Computed values

Ta2AgLiO6 in R32, SL with (m, n) = (1, 1) | PBE (remark: doubtful: it includes the strain energy of another functional's geometry) | enthalpy of formation: -2.3 eV/atom
Co2FeSi in Fm-3m | PET-OMat-S (machine-learned potential) | enthalpy of formation: -0.4 eV/atom; vs experiment: formation enthalpy -154 kJ/mol (powder, 298 K, high-temperature direct synthesis calorimetry)
CaSrNCl in R3m | PET-MAD-S 1.6+D3(BJ) (machine-learned potential) | enthalpy of formation: -1.8 eV/atom
HfSTe, sheet | PET-MAD-S 1.6 (machine-learned potential) (remark: doubtful: it includes the strain energy of another functional's geometry) | enthalpy of formation: -1.4 eV/atom
FeCrC2 in P-6m2 | BLYP (remark: doubtful: it includes the strain energy of another functional's geometry) | enthalpy of formation: 0.1 eV/atom
InCuNi in P3m1 | PW91 | enthalpy of formation: 0.3 eV/atom
ordered In0.5Ga0.5Se0.5Te0.5, sheet | LAK (remark: doubtful: it includes the strain energy of another functional's geometry) | enthalpy of formation: -0.5 eV/atom
AlAgSeS in I212121, SL with (m, n) = (1, 1) | PET-OMAD-S (machine-learned potential) | enthalpy of formation: -0.7 eV/atom
ordered Mg0.5Zn0.5S0.25Se0.25Te0.5 in P4mm, SL with (m, n) = (1, 1) | LDA (remark: doubtful: it includes the strain energy of another functional's geometry) | enthalpy of formation: -0.6 eV/atom
NiCoGe4 in P4/mmm | PBE | enthalpy of formation: -0.2 eV/atom
AlGaCO in P3m1 | MACE-MPA-0 (machine-learned potential) | enthalpy of formation: -0.8 eV/atom
BiAlTi2 in Pmma | PET-OMat-S (machine-learned potential) | enthalpy of formation: -0.1 eV/atom
PbSnGeSi in Pmm2, SL with (m, n) = (3, 3) | SevenNet-0 (machine-learned potential) | enthalpy of formation: 0.3 eV/atom
GaTe, sheet | LDA (remark: doubtful: it includes the strain energy of another functional's geometry) | enthalpy of formation: -0.2 eV/atom
ZnAlPS in R3m | SevenNet-l3i5 (machine-learned potential) | enthalpy of formation: -0.7 eV/atom
ordered AlP0.5As0.25Sb0.25 in I-4 | PET-OMat-S (machine-learned potential) | enthalpy of formation: -0.4 eV/atom
SnPbSeS in P4/mmm | LDA | enthalpy of formation: -0.5 eV/atom
PdTiHfZrSi4 in Pm, SL with (m, n) = (1, 1) | LDA (remark: doubtful: it includes the strain energy of another functional's geometry) | enthalpy of formation: -0.7 eV/atom
TaNbAsP in Pmm2, 1 + 1 superlattice | LDA (remark: doubtful: it includes the strain energy of another functional's geometry) | enthalpy of formation: -0.9 eV/atom
Bi2Te2Se, sheet | PBE+D3 | enthalpy of formation: -0.2 eV/atom
Ti2SiGe in Pmmm | r2SCAN (remark: doubtful: it includes the strain energy of another functional's geometry) | enthalpy of formation: -0.5 eV/atom
CaMgSi in Pnma | PBE | enthalpy of formation: -0.4 eV/atom
Fe2SbSe in P-6m2 | LDA (remark: doubtful: it includes the strain energy of another functional's geometry) | enthalpy of formation: -0.1 eV/atom
Ru2ZnSn in P4/mmm | r2SCAN | enthalpy of formation: 0.0 eV/atom